Crystal	Space group	System	Method	Remark	Highest-frequency Γ mode without LO–TO splitting [1/cm]	lab value
Ta2Nb2CN	No. 156	-	PET-OMAD-S (machine-learned potential)	without LO-TO splitting	648	-
CdAsO2Cl	No. 11	at the lattice parameters of CdSbO2Cl	DFT (PBEsol)	without LO-TO splitting	614	-
LiCuHgSiS4	No. 82	-	DFT (PBEsol)	without LO-TO splitting	511	-
Cu3SbS2Te2	No. 35	-	DFT (PBEsol)	without LO-TO splitting	293	-
Cs2MoOF5	I4mm	-	DFT (PBEsol)	without LO-TO splitting	936	-
CdIn2HfO6	R3	on the lattice of CdIn2GeO6	DFT (r2SCAN)	without LO-TO splitting	711	-
CsIO3	R3m	-	DFT (PBEsol)	without LO-TO splitting	727	-
Zr4Ti4SiGe3	No. 107	-	DFT (r2SCAN)	without LO-TO splitting	346	-
KAuSe2	P4/mbm	-	optB88-vdW	without LO-TO splitting	214	highest zone-centre phonon = 231 cm⁻¹ (far-infrared absorption)
In2Al3P2Sb3	No. 160	-	DFT (r2SCAN)	without LO-TO splitting	420	-
Mn2RhB2	No. 65	-	DFT (PBEsol)	without LO-TO splitting	784	-
NaCaLaF6	No. 143	ε_biax = -3% in the (0001) plane	DFT (r2SCAN)	without LO-TO splitting	423	-
Ca2PbBr6	No. 12	ε_biax = +2.4% in the (001) plane	rVV10	without LO-TO splitting	216	-
CoSn2	No. 225	ε_biax = -0.5% in the (001) plane	DFT (r2SCAN)	without LO-TO splitting	188	-
Sc2GeSe	No. 194	at the lattice parameters of Sc2GeTe	hybrid DFT (HSE06)	without LO-TO splitting	276	-
InTeS	Cmcm	-	PET-OMAD-S (machine-learned potential)	without LO-TO splitting	248	-
B3AlP2Sb2	P3m1	-	HISS	without LO-TO splitting	737	-
h-BN	No. 194	[1-100]–[0001] shear strain: +1.5%	rev-vdW-DF2	doubtful: the cell isn't fully relaxed; without LO-TO splitting	1353	unstrained BN (hexagonal, AA' stacking, P63/mmc): highest zone-centre phonon = 1367 cm⁻¹ (infrared spectroscopy)
Y2Ga2AlSb5	R3m	-	DFT (r2SCAN)	without LO-TO splitting	309	-
Cd4Zn4S5Se3	No. 160	-	DFT (r2SCAN)	without LO-TO splitting	333	-
LaAuGa6	P4/mmm	+2% biaxial strain in the (100) plane, other dimensions held	DFT (PBEsol)	without LO-TO splitting	237	-
Ti2RhAl3	No. 156	-	DFT (PBEsol)	without LO-TO splitting	345	-
Ba2Au	No. 64	-	AM05	doubtful: it relaxed to a cell whose proportions differ from the given one's by over 8%; without LO-TO splitting	106	-
ZrMoGe2Si2	No. 12	-	PET-OMAD-S (machine-learned potential)	without LO-TO splitting	321	-
TiTa2Si2	No. 127	-	DFT (PBEsol)	without LO-TO splitting	497	-
Cu2TiTe3	No. 44	-	SevenNet-0 (machine-learned potential)	without LO-TO splitting	225	-
NiCu7	No. 225	-	DFT (PBEsol)	without LO-TO splitting	273	-
TaAs	No. 189	-	optB88-vdW	without LO-TO splitting	271	TaAs (non-centrosymmetric body-centred tetragonal, I41md): highest zone-centre phonon = 260.9 cm⁻¹ (single crystal, 300 K, polarized Raman scattering)
CuCN	P6mm	-	optB88-vdW	doubtful: it relaxed to a cell whose proportions differ from the given one's by over 8%; without LO-TO splitting	2193	-
HfSnPtS6	P3m1	-	r2SCAN+D3(BJ)	without LO-TO splitting	368	-
Ga4Al2N4SbP	No. 8	(100)-plane biaxial strain: +3%, cell clamped out of plane	DFT (PBEsol)	without LO-TO splitting	584	-
Cu2CdSiSSe3	Cm	+0.8% uniaxial strain along [100]	hybrid DFT (HSE06)	without LO-TO splitting	475	-